Computed values

Crystal, Symmetry, Case, Theory, Remark, Result, lab value
Ti4Mo3, Cm, -1% biaxial strain in the (010) plane, r2SCAN, -, lattice parameter along the a axis 9.938 Å; lattice parameter b 3.198 Å; c-axis lattice parameter 7.118 Å; density 7.126 g cm⁻³; average nearest-neighbour interatomic distance 2.649 Å; smallest first-neighbour distance of molybdenum 2.583 Å, -
Fe3In, "Pm-3n, No. 223", cell parameters taken from Fe3Cd, LDA, -, D(E) averaged from about 0.2 eV below to about 0.2 eV above E_F 0.654 states/eV per atom; spin polarization near E_F -31.54 %; highest spin moment of any atom 2.357 μ_B, -
ScSnN2, "P4/mmm, No. 123", -, r2SCAN, -, density 6.280 g cm⁻³; average nearest-neighbour interatomic distance 2.324 Å; lattice parameter along the a axis 3.287 Å; c-axis lattice parameter 4.692 Å; mean distance d_avg of the 6 nearest atoms from the Sn site 2.331 Å, -
B4AlP3As2, "Imm2, No. 44", -, PET-OMAD-S (machine-learned potential), -, bulk modulus K 128 GPa, -
Sc6In2N, Fm-3m, -, PET-OMat-S (machine-learned potential), -, softest optical mode frequency at q = 0 (negative if unstable) 103.5 cm⁻¹, -
Mo2AlCo5, "Amm2, No. 38", -, HSE06, doubtful: it includes the strain energy of another functional's geometry, formation energy 0.2 eV atom⁻¹, -
Zr3Pt2Ni, "P21/m, No. 11", -, PBEsol, -, D(E) averaged from about 0.4 eV below to about 0.4 eV above E_F 0.752 states/eV per atom, -
CaZrNb2O8, "I-4m2, No. 119", -, PET-OMAD-S (machine-learned potential), -, atomic volume 14 Å3/atom, -
Ca2PtZn2, "Immm, No. 71", -, PET-OMat-S (machine-learned potential), without LO-TO splitting, top zone-centre optical mode 218 cm⁻¹, -
NaRuS2, "P-3m1, No. 164", -, HSE06, -, G_Hill 27.27 GPa; aggregate Young's modulus Y (VRH) 72.88 GPa; elastic stiffness c11 128.3 GPa; elastic stiffness c12 91.13 GPa; elastic stiffness c13 34.81 GPa; elastic stiffness c33 108.8 GPa, -
URuGa, "P-62m, No. 189", -, AM05, -, computed band gap E_g 0.0 eV, "band gap = 0 eV (ZrNiAl type, a metal, no gap)"
CrSBr, "Pmmn, No. 59", cell parameters taken from CrSCl, r2SCAN+rVV10, -, net magnetization 1.0 μB/atom, "unstrained CrSBr (orthorhombic layered van der Waals, Pmmn): saturation moment per atom = 0.9167 μB (single crystal, in a saturating field, magnetization)"
BaSr2Ag4, "Immm, No. 71", -, HISS, -, computed band gap E_g 0.0 eV, -
Ba2AuO2I, "R-3m, No. 166", -, r2SCAN, -, computed smallest valence-to-conduction band gap at the same k-point 2.519 eV, -
HfSi5N8, "F-43m, No. 216", -, PBEsol, -, computed band gap E_g 3.2 eV, -
IrPt4Al5, P4/mmm, -, HSE06, without LO-TO splitting, top zone-centre optical mode 394 cm⁻¹, -